compound	space group	case	theory	cell volume per atom [Å^3/atom]	observed
orthorhombic SnNi₂Ag	No. 25	-	DFT-PBEsol	14.3	-
rutile germanium dioxide	-	-2% biaxial strain in the (001) plane	DFT-PBE	9.5	unstrained GeO2 (P42/mnm): volume = 9.20 Å³/atom (diffraction)
B2 TiCo	Pm-3m	-	DFT-PBE	13.2	-
alpha-titanium	No. 194	-	LAK	18.0	volume = 17.66 Å³/atom (diffraction)
orthorhombic NiPtC	No. 43	-	DFT-PBE	11.4	-
orthorhombic AlGa₂As₃	No. 44	-0.8% uniaxial strain along [010]	GFN1-xTB (tight binding)	23.1	-
tetragonal SiPdGe	No. 129	-	PET-OMAD-S (machine-learned potential)	16.0	-
orthorhombic Al₂CoLa	No. 65	-	DFT-PBE	20.4	-